Calculated properties

1. monoclinic AlGaO3, +2.4% biaxial strain in the (010) plane: DFT (PBE) longest center-to-vertex distance in the Al coordination polyhedron 2.041 Å, strain component in the direction normal to (010) -1.031 %
2. C54 TiSi2 in #70, +1.5% biaxial strain in the (010) plane: DFT (PBE) average DOS within approximately ±0.2 eV of the Fermi level 0.384 states/eV per atom, elastic strain energy 8.310 meV per atom, average in-plane stress (tensile positive) 5.987 GPa
3. Rb2NaFeF6 in Fm-3m: DFT (r2SCAN) calculated band gap on the k-point mesh, which may exceed the true gap (0 if below 0.1 eV) 2.82 eV
4. orthorhombic Al2InAs3 in #21, +0.8% uniaxial strain along [010]: DFT (PBEsol) elastic strain energy 0.289 meV per atom, axial stress under uniaxial loading (tensile positive) 0.510 GPa
5. BiAgCl4, atomically thin sheet: DFT (PBEsol) lattice parameter a 3.970 Å, b 7.035 Å, average nearest-neighbor distance 2.689 Å, thickness d from the bottommost to the topmost atom 3.220 Å, shortest bond length from Bi to its first coordination sphere 2.684 Å, longest center-to-vertex distance in the Bi coordination polyhedron 2.742 Å
6. monoclinic Ge3TiO8 in #12: rigid-ion Morse (force field) volume per atom 9.7 Å³ per atom
7. tetragonal SnBaO3 in #87: SCAN (remark: doubtful) harmonic average of the effective mass of holes over crystal directions 7.062 m_0
8. hexagonal WAs2 in #194: MACE-MPA-0 (machine-learned potential) lowest Γ-point phonon frequency excluding acoustic modes (imaginary reported as negative) 23.17 1/cm
9. CaBe2Ge2-type Ir2LaSi2, +2% uniaxial strain along [001], other dimensions held: DFT (PBE) (remark: doubtful) average DOS within approximately ±0.2 eV of the Fermi level 0.625 states/eV per atom
10. dhcp Al: DFT (PBEsol) average DOS within approximately ±0.2 eV of the Fermi level 0.404 states/eV per atom, mean magnitude of the group velocity on the Fermi surface 13.04 10⁵ m/s
11. Ba2ScRuO6 in Fm-3m: SevenNet-0 (machine-learned potential) enthalpy of formation -2.49 eV per atom
12. orthorhombic ScGeSbTe4 in #67, -0.8% biaxial strain in the (001) plane: DFT (PBE) longest center-to-vertex distance in the Sc coordination polyhedron 2.978 Å, strain component in the direction normal to (001) 0.590 %
13. rhombohedral Bi3Sb5 in #160, +1.5% biaxial strain in the (0001) plane: PBE0 (remark: doubtful: the k-points may have missed a band edge, or a crossing of bands) calculated electronic band gap 0.95 eV
14. B19 WIr in Pmma: PET-OMat-S (machine-learned potential) volume per atom 15.2 Å³ per atom; vs lab value: volume 14.78 Å³/atom (diffraction)
15. CdZnSSe in Pmm2, +0.8% uniaxial strain along [001]: DFT (PBE) volume per atom 24.8 Å³ per atom
16. orthorhombic ZnCdCa in #46, +1.5% biaxial strain in the (001) plane: PET-OMAD-S (machine-learned potential) volume per atom 23.0 Å³ per atom